Computed values

Pb5Ge2Si5 (P3m1), at 2 GPa by DFT-LDA -> lattice constant a 3.767 Å, lattice constant c 24.55 Å, density 7.272 g/cm³, mean distance to the nearest neighbour 2.548 Å, shortest distance from Pb to its first shell of neighbours 2.620 Å, longest distance from Pb to its first shell of neighbours 3.252 Å
HgFeAl4S8 (F-43m) by GGA-PBEsol -> lattice constant a 10.11 Å, density 3.994 g/cm³, mean distance to the nearest neighbour 2.374 Å
WGe2 (tungsten germanide) (#139) by GGA-PBE -> lattice constant a 3.342 Å, lattice constant c 8.288 Å, density 11.81 g/cm³, mean distance to the nearest neighbour 2.702 Å; vs lab value: a = 3.32, c = 8.192 Å (β, C11b MoSi2-type, high-pressure synthesised phase), density = 12.1 g/cm³ (MoSi2 type, X-ray density, Ge-rich limit of homogeneity range, X-ray powder diffraction)
ordered NiGa0.5Al0.5 (#225) by GGA-PBEsol -> lattice constant a 5.732 Å, density 7.550 g/cm³, mean distance to the nearest neighbour 2.482 Å
ordered GaP0.8As0.2 (#160), under 2 GPa pressure by GGA-PBEsol -> lattice constant a 3.850 Å, lattice constant c 47.14 Å, density 4.507 g/cm³, mean distance to the nearest neighbour 2.346 Å, shortest distance from As to its first shell of neighbours 2.387 Å, longest distance from As to its first shell of neighbours 2.424 Å
SrFeO2 (strontium iron oxide) (#123), ε_biax = +1.6% in the (001) plane by GGA-PBEsol -> lattice constant a 3.899 Å, lattice constant c 3.430 Å, density 5.587 g/cm³, mean distance to the nearest neighbour 2.111 Å, shortest distance from O to its first shell of neighbours 1.949 Å, longest distance from O to its first shell of neighbours 1.949 Å; vs lab value: unstrained SrFeO2 (P4/mmm): a = 3.991, c = 3.475 Å (295 K, synchrotron powder X-ray diffraction)
SnZnO2 (tin zinc oxide) (#99) by PBE+D3(BJ) -> lattice constant a 3.872 Å, lattice constant c 4.452 Å, density 5.374 g/cm³, mean distance to the nearest neighbour 2.069 Å
TaSiCSn (P3m1), at 20 GPa by GGA-PBEsol -> lattice constant a 2.998 Å, lattice constant c 22.55 Å, density 9.642 g/cm³, mean distance to the nearest neighbour 2.115 Å, shortest distance from Si to its first shell of neighbours 1.744 Å, longest distance from Si to its first shell of neighbours 1.848 Å